{"compound": "(02-21) Ni12TbB6 surface", "space_group": "R-3m, #166", "system": "without spin polarization", "method": "r2SCAN", "γ_surf [J/m²]": 2.18}
{"compound": "YOF", "space_group": "R-3m, #166", "method": "G₀W₀@r2SCAN", "calculated E_g (G0W0) [eV]": 7.38, "observed": "band gap = 7.2 eV (powder)"}